| Formula | Symmetry | Functional | G_iso [GPa] | Young's modulus (isotropic average) [GPa] | Poisson's ratio (polycrystalline average) | Single-crystal elastic constant C11 [GPa] | Single-crystal elastic constant C12 [GPa] | Single-crystal elastic constant C13 [GPa] | experiment |
|---|---|---|---|---|---|---|---|---|---|
| cyanospinel potassium tetracyanomercurate | - | optB86b-vdW | 2.08 | 6.00 | 0.444 | 21.9 | 15.7 | 15.7 | - |
| delta-tungsten carbide | - | BLYP | 253 | 611 | 0.209 | 636 | 208 | 152 | shear modulus = 282 GPa (hexagonal), Young's modulus = 706 GPa (hexagonal), Poisson's ratio = 0.21 (ceramic, typical value), C11 = 720 GPa (single crystal, ultrasonic pulse-echo), C12 = 254 GPa (single crystal, ultrasonic pulse-echo), C13 = 267 GPa (single crystal) |
| B1 rubidium iodide | - | HSE06+D3 | 5.87 | 15.3 | 0.306 | 35.8 | 1.9 | 1.9 | shear modulus = 4.9 GPa (polycrystal, 298 K), Young's modulus = 13 GPa (polycrystal, 298 K), Poisson's ratio = 0.309 (298.15 K), C11 = 25.73 GPa (NaCl type, single crystal, 298 K), C12 = 3.776 GPa (NaCl type, single crystal, 298 K) |
| alpha-zirconium | P63/mmc | r2SCAN+D4 | 41.2 | 108 | 0.312 | 155 | 63.7 | 64.0 | shear modulus = 36.1 GPa (low reliability), Young's modulus = 95 GPa (293 K), Poisson's ratio = 0.35 (α), C11 = 143.68 GPa (α (hcp), single crystal, 298 K, adiabatic), C12 = 72.8 GPa (single crystal, ultrasonic), C13 = 65.88 GPa (hcp, single crystal, 298 K) |
| alpha-gadolinium | - | BLYP | 20.2 | 50.3 | 0.243 | 61.7 | 21.5 | 15.4 | shear modulus = 21.8 GPa (hexagonal), Young's modulus = 54.8 GPa (hcp, 298 K), Poisson's ratio = 0.254 (hcp), C11 = 67.8 GPa (single crystal), C12 = 24.99 GPa (hexagonal, single crystal, 298 K), C13 = 21.3 GPa (α, hcp, single crystal, 298 K, adiabatic) |
| AlB2-type tantalum diboride | - | PBE0 | 221 | 541 | 0.225 | 659 | 137 | 218 | shear modulus = 228 GPa (powder), Young's modulus = 550 GPa |
| CaO (quicklime) | - | BEEF-vdW | 73.2 | 177 | 0.207 | 193 | 54.6 | 54.6 | shear modulus = 76.1 GPa (polycrystal, 298 K), Young's modulus = 181 GPa (polycrystal, 273 K), Poisson's ratio = 0.21 (lime), C11 = 224 GPa (lime, single crystal, 298 K), C12 = 57.7 GPa (lime, single crystal, 298 K) |
| Co3Al2Si3O12 | Ia-3d | PBE+U | 80.0 | 206 | 0.288 | 274 | 107 | 107 | - |